formula, symmetry, case, measured, functional, remark, result
hexagonal CdZnSe₂, #186, -3% isotropic strain within the (0001) plane, -, Stillinger-Weber (force field), -, "energy relative to the unstrained cell 18.49 meV/atom; mean in-plane stress, positive in tension -3.905 GPa"
cubic Pt₂BeGa, #225, -, -, DFT-r2SCAN, -, formation energy -0.56 eV per atom
NiSe, -, 2D form, -, DFT-PBE, -, mean distance to the nearest neighbour 2.340 Å; height between the outermost atoms 2.591 Å; lattice constant a 3.897 Å; mean distance from the Ni site to its 8 nearest neighbours 2.547 Å
trigonal MnRuCo₂Si₂, #164, -, -, DFT-PBE, -, density of states within about 0.2 eV of the Fermi level 0.399 states/eV per atom; spin polarisation near the Fermi level 87.32 %; largest spin moment on one atom 2.951 μB
hexagonal CrSb, #194, with the lattice vectors of CrAs, "unstrained CrSb (hexagonal, P63/mmc): ordered moment 2.7 μB (for Cr, neutron diffraction)", DFT-PBEsol, -, spin polarisation near the Fermi level 4.76 %; largest spin moment on one atom 1.901 μB
Heusler LiAg₂Sn, -, -, -, PET-MAD-S 1.6 (machine-learned potential), without LO-TO splitting, highest zone-center phonon frequency 266 cm⁻¹
orthorhombic GaAl₃As₃Sb, #44, -, -, DFT-HSE06, -, calculated band gap 1.04 eV
orthorhombic CsCrFe₄O₇, #36, -, -, PBE+U, -, volume 13.2 Å³ per atom
trigonal GaAl₂PAs₂, #156, "+1% [0001] uniaxial strain, lateral dimensions fixed", -, DFT-PBEsol, -, "energy relative to the unstrained cell 0.944 meV/atom; uniaxial stress, positive in tension 1.472 GPa"
monoclinic HfGeSiS₆, #3, -, -, SevenNet-l3i5 (machine-learned potential), -, formation energy -0.57 eV per atom
monoclinic TaNb₂N₃, #8, -, -, DFT-PBEsol, -, density of states within about 0.2 eV of the Fermi level 0.088 states/eV per atom
post-perovskite CaIrO₃, -, -, "saturation moment per atom 0.008 μB (polycrystal, 5 K, SQUID magnetometry)", DFT-PBE, -, net magnetic moment 0.15 μB per atom
orthorhombic CrSBr, #59, -, "ordered moment 3.09 μB (orthorhombic FeOCl-type, for Cr, 1.8 K, neutron powder diffraction)", PBE+D2, -, largest spin moment on one atom 2.710 μB
beta-ZrNCl, -, -, "a = 3.604, c = 27.672 Å (diffraction)", PBE+D3(BJ), -, lattice constant a 3.602 Å; lattice constant c 27.53 Å; density 4.533 g/cm³; mean distance to the nearest neighbour 2.335 Å; shortest distance from N to its first shell of neighbours 2.128 Å; longest distance from N to its first shell of neighbours 2.169 Å
rhombohedral BeAg₄O₆, #166, -, -, SevenNet-l3i5 (machine-learned potential), -, formation energy -0.28 eV per atom
rhombohedral Sc₂InAlO₆, #146, -, -, DFT-PBEsol, -, mean electron effective mass 0.49 electron masses
tetragonal Pb₂BiTaO₆, #123, -, -, revPBE, -, density of states within about 0.2 eV of the Fermi level 0.150 states/eV per atom
tetragonal TlInSSe, #123, at p = 2 GPa, -, DFT-PBE, -, lattice constant a 4.113 Å; lattice constant c 5.776 Å; density 7.313 g/cm³; mean distance to the nearest neighbour 2.888 Å; shortest distance from Tl to its first shell of neighbours 2.888 Å; longest distance from Tl to its first shell of neighbours 2.908 Å
hexagonal Mn₃Ir, #194, -2.25% uniaxial deformation along [11̄00], -, PET-OMAD-S (machine-learned potential), -, "energy relative to the unstrained cell 6.968 meV/atom; uniaxial stress, positive in tension -9.076 GPa"
triclinic HfGeZr₂O₈, #1, "+1.5% [100] uniaxial strain, lateral dimensions fixed", -, HSE06@PBE, -, calculated smallest direct gap 5.739 eV
L10 FeNi, #123, -3% uniaxial deformation along [110], -, DFT-PBEsol, without LO-TO splitting, highest zone-center phonon frequency 302 cm⁻¹
rhombohedral GaSbPAs, #160, with the lattice vectors of GaAlPAs, -, DFT-r2SCAN, -, density of states within about 0.2 eV of the Fermi level 0.464 states/eV per atom; mean Fermi velocity 7.954 10⁵ m/s
hexagonal Fe₇Si₄, #187, -, -, AM05, doubtful: it includes the strain energy of another functional's geometry, formation energy -0.35 eV per atom
orthorhombic GeS, #63, -, "GeS (orthorhombic, Pnma): formation enthalpy -69 kJ/mol", rVV10, -, formation energy -0.39 eV per atom